Calculated properties

Within PBE, Hf3ZrTa2N6 (C2) ([001] axis strained uniaxially by +2.4%) is found to have a volume of 11.5 Å³/atom.
Within PBEsol, polar orthorhombic HfO2 (Pca21) is found to have a volume of 10.9 Å³/atom. As measured, HfO2 (P21/c) has a volume of 11.53 Å³/atom (diffraction).
Pb4Sn2Bi2O13 (Imm2) was studied in MACE-MPA-0 (machine-learned potential), where its volume equals 15.8 Å³/atom.
Within PET-MAD-S 1.6 (machine-learned potential), Hg5Se2Te3 (R3m) is found to have a volume of 33.2 Å³/atom.
Within r2SCAN, TiWVC2 (R3m) (+2.4% equibiaxial strain in (0001)) is found to have a volume of 11.5 Å³/atom.
Within SCAN, willemite-II Si3N4 (I-43d) (-1% equibiaxial strain in (111)) is found to have a volume of 9.4 Å³/atom. Measurements on unstrained Si3N4 (P63/m) find a volume of 10.40 Å³/atom (295 K, diffraction).
Within LDA, ZrMn4Al8 (I4/mmm) is found to have a volume of 13.5 Å³/atom.
Cd2HgTe3 (C222) was studied in PBE, where its volume equals 36.4 Å³/atom.
Within PET-OMat-S (machine-learned potential), Sc2In2AlN5 (I4mm) is found to have a volume of 11.7 Å³/atom.
Bi4GaAlSb6 (Pm) was studied in PET-OMat-S (machine-learned potential), where its volume equals 33.1 Å³/atom.
Within PBEsol, Al2NP (P3m1) is found to have a volume of 14.9 Å³/atom.
AlGa2As3 (P3m1) was studied in r2SCAN, where its volume equals 22.8 Å³/atom.